Calculated properties

Within MACE-MPA-0 (machine-learned potential), fluorite-type cobalt disilicide (under an applied pressure of 20 GPa) is found to have a volume of 12 Å³ per atom. As measured, CoSi2 (Fm-3m) at ambient pressure has a volume of 12.87 Å³/atom (diffraction).

Within PBEsol, face-centered cubic gold is found to have a density of states within about 0.2 eV of the Fermi level of 0.284 states/eV per atom, a mean Fermi velocity of 13.39 10⁵ m/s, a shear modulus (Hill average) of 24.31 GPa, a Young's modulus (Hill average) of 69.73 GPa, an elastic constant C11 of 194.6 GPa and an elastic constant C12 of 167.4 GPa. In the lab, it shows a shear modulus of 28 GPa (fcc, polycrystal), a Young's modulus of 79 GPa, a C11 of 186 GPa (fcc, single crystal, 298 K) and a C12 of 163.8 GPa (fcc, single crystal, 298 K).

Within EAM (force field), NiCu (I4_1/amd, no. 141) is found to have a volume of 11 Å³ per atom.

LiTaO3 (P6322) was studied in PBEsol, where its bulk modulus equals 192 GPa. In the lab, LiTaO3 (R3c) shows a bulk modulus of 124.6 GPa (single crystal, 298 K, constant E, Reuss value from measured single-crystal elastic constants).